orthorhombic CsOH·4H₂O (space group Amm2, orthorhombic)
functional: r2SCAN+rVV10
density: 2.69 g/cm³
energy above competing phases: 31 meV/atom
cohesive energy: 3.56 eV/atom

K3Be4As4 (space group P-6m2)
functional: r2SCAN meta-GGA
shear modulus: 17 GPa
Young's modulus: 44 GPa

monoclinic KHfTi₂O₆ (space group P2₁, monoclinic)
functional: r2SCAN+U
remark: the magnetic order is undecided
magnetic moment: 0.0 μB per atom

rhombohedral Li₂PtI₆ (space group R3̄, rhombohedral)
functional: r2SCAN+rVV10
magnetic moment: 0.0 μB per atom

orthorhombic TiFeSi (space group Ima2, orthorhombic), no spin
functional: r2SCAN meta-GGA
shear modulus: 123 GPa
Young's modulus: 308 GPa

monoclinic Ni₄MnO₅ (space group C2/c, monoclinic)
functional: r2SCAN+U
volume: 9 Å³ per atom

SrNi2AlO6 (space group C2/m)
functional: r2SCAN meta-GGA
density: 4.51 g/cm³
cohesive energy: 5.23 eV/atom
states at Fermi level: 0.278 per eV per atom

orthorhombic Sr₂Ni₂O₅ (space group Pbam, orthorhombic)
functional: r2SCAN+U
theoretical band gap: 0.0 eV

cubic KU₂O₆ (space group Fm3̄m, cubic)
functional: r2SCAN+U
formation energy: -3.2 eV per atom

CsHgI2Br (space group Pbam)
functional: r2SCAN+rVV10
magnetic moment: 0.0 μB per atom

Ir4Be3B (space group Cmmm)
functional: DFT (PBE)
formation energy: -0.4 eV per atom

tetragonal CaBe₂Ge₂ (space group P4/nmm, tetragonal)
functional: r2SCAN meta-GGA
magnetic moment: 0.0 μB per atom

quartz-type boron orthophosphate
functional: DFT (PBE)
volume: 10 Å³ per atom
expt.: volume 9.48 Å³/atom (diffraction)

hexagonal Tl₂ThF₆ (space group P6̄2m, hexagonal)
functional: HSE06 hybrid DFT
theoretical band gap: 4.8 eV

triclinic RuP₃ (space group P1̄, triclinic)
functional: r2SCAN meta-GGA
formation energy: -0.4 eV per atom

rhombohedral MnPtF₆ (space group R3̄, rhombohedral)
functional: r2SCAN+U
largest atomic moment: 4.20 μB
magnetisation: 0.00 T
lead of parallel spins over the best other order: -5.9 meV per magnetic atom